Simulation summary

crystal, space group, method, remark, result, lab value
CoPS3, C2/m, PBE+D3, in its own antiferromagnetic order, total magnetic moment per atom 0.0 μ_B/atom, -
hexagonal La2O2S, -, vdW-DF2, -, average volume per atom 21 Å3/atom, volume 19.70 Å³/atom (diffraction)
alpha-AgGaO2, -, optB88-vdW, -, formation energy from the elements -1.4 eV per atom, -
ZrGeO4, I4_1/a, BLYP, -, stiffness matrix element C33 244 GPa; stiffness matrix element C44 61.7 GPa; stiffness matrix element C66 99.3 GPa, -